Calculated properties

La<sub>2</sub>Y<sub>3</sub>ScO<sub>9</sub> (space group P3m1) by PBEsol => calculated smallest direct gap 3.309 eV
monoclinic CaGe<sub>2</sub>O<sub>5</sub>, pressurized to 16 GPa by GLLB-SC => electron effective mass 0.41 m_e
CaIn<sub>2</sub>S<sub>4</sub> (calcium indium sulfide) (space group I422) by r²SCAN => formation energy -1.1 eV/atom
Ba<sub>5</sub>Bi<sub>2</sub>O<sub>2</sub> (space group P4/mmm) by SevenNet-0 (machine-learned potential) => lowest optical phonon at the zone centre (negative if imaginary) 30.29 cm⁻¹
Mg<sub>2</sub>SiS<sub>4</sub> (space group P-3m1) by LDA => calculated smallest direct gap 2.094 eV
TaNi5 (space group P-62m) by EAM (force field) => bulk modulus 189 GPa
InGaMgS4 (space group R3m) by r²SCAN => density 3.701 g/cm³, mean distance to the nearest neighbour 2.437 Å, lattice constant a 4.014 Å, lattice constant c 32.51 Å, mean distance from the S site to its first shell of neighbours 2.475 Å
TlPrCdSe<sub>3</sub> (space group Cmcm), with the lattice vectors of CsPrCdSe<sub>3</sub> by HISS => magnetic moment 0.3 μB/atom
Ba<sub>3</sub>SrMg<sub>4</sub> (space group P4/mmm) by WC (remark: doubtful: it includes the strain energy of another functional's geometry) => formation energy -0.1 eV/atom
TiNb4 (space group I4/m) by r²SCAN => density of states within about 0.2 eV of the Fermi level 1.489 states/eV per atom
TaNb<sub>2</sub>SiC<sub>4</sub> (space group P3m1), 20% unlike-species pairs, P3m1 ordering by r²SCAN => lattice constant a 3.295 Å, lattice constant c 11.24 Å, density 6.957 g/cm³, mean distance to the nearest neighbour 2.012 Å
MoPtAu (space group Cmmm) by HISS => bulk modulus 238 GPa
PdPtBi<sub>2</sub>O<sub>8</sub> (space group P2/m), biaxially strained by -0.5% in the (100) plane by PBEsol (remark: doubtful: the cells may differ in a second way, such as a distortion that only some of them made, so their differences needn't come from the stated change) => strain normal to the (100) plane 1.157 %
Ba<sub>2</sub>PtF<sub>6</sub> (space group I4/mmm) by LDA (remark: doubtful: a missing or small moment may come from starting with too little spin, or none) => density of states within about 0.2 eV of the Fermi level 0.121 states/eV per atom
LiScHf<sub>2</sub>O<sub>6</sub> (space group R3) by HSE06 => volume 12 Å³/atom
Sc<sub>5</sub>Pt<sub>4</sub>Hg (space group P4/mmm) by PBEsol => volume 18 Å³/atom
Sn<sub>2</sub>MnReO<sub>6</sub> (space group Fm-3m), with the lattice vectors of Pb<sub>2</sub>MnReO<sub>6</sub> by PBEsol (remark: doubtful) => mean distance to the nearest neighbour 2.122 Å, mean distance from the Sn site to its 12 nearest neighbours 2.783 Å
CrAl3 (space group I4/mmm), -1% uniaxial strain along [001] by PBEsol (remark: not the ground state) => magnetic moment 0.5 μB/atom
C<sub>16</sub>H<sub>8</sub>S<sub>3</sub> (space group P2<sub>1</sub>2<sub>1</sub>2<sub>1</sub>) by SevenNet-l3i5+D3(BJ) (machine-learned potential) => formation energy 0.0 eV/atom
RbCuMnTe2 (space group I-4m2) by WC (remark: doubtful: it includes the strain energy of another functional's geometry) => formation energy -0.4 eV/atom
Ba<sub>2</sub>PbTe<sub>3</sub> (space group P-3m1), biaxially strained by +2% in the (0001) plane by r²SCAN => electron effective mass 0.30 m_e
C4H10O (space group P1) by rVV10 (remark: doubtful) => volume 7 Å³/atom [experimental value: volume 7.99 Å³/atom (110 K, diffraction)]
MnInAsSe (space group R3m) by PBEsol+SOC (remark: not the ground state) => calculated band gap 0.0 eV
tetragonal strontium hafnium oxide (space group I4/mcm) by PBEsol (remark: doubtful) => hole mass (harmonic mean over directions) 2.316 m_e
HgCd6Se5Te2 (space group R3m) by PET-MAD-S 1.6 (machine-learned potential) => bulk modulus 44 GPa
LaGa<sub>2</sub> (space group P6/mmm), +2% strain along [1-100], no Poisson relaxation by HISS => lowest optical phonon at the zone centre (negative if imaginary) 69.75 cm⁻¹
CrTi<sub>2</sub>Te<sub>4</sub> (space group C2/m), two-up, one-down spin sequence by HSE06 => magnetic moment 0.1 μB/atom
TiCr2 (space group Fd-3m) by PBEsol => density 6.489 g/cm³, mean distance to the nearest neighbour 2.533 Å, lattice constant a 6.774 Å, mean distance from the Cr site to its 6 nearest neighbours 2.395 Å [experimental value: a = 6.94 Å (face-centred cubic, low-temperature form)]
Sn3CdS2Se2 (space group R-3m) by MACE-MPA-0 (machine-learned potential) => shear modulus (Hill average) 16.80 GPa, Young's modulus (Hill average) 45.80 GPa, elastic constant C11 70.19 GPa, elastic constant C12 45.73 GPa, elastic constant C13 47.50 GPa, elastic constant C33 81.59 GPa
Ti<sub>2</sub>PtAl<sub>3</sub> (space group P6<sub>3</sub>/mmc) by PBEsol => calculated band gap 0.0 eV
Nb<sub>2</sub>FeZn (space group P4/mmm) by PBEsol => bulk modulus 185 GPa
Ag2CuSn9 (space group C2/m) by HISS+SOC => density of states within about 0.4 eV of the Fermi level 0.367 states/eV per atom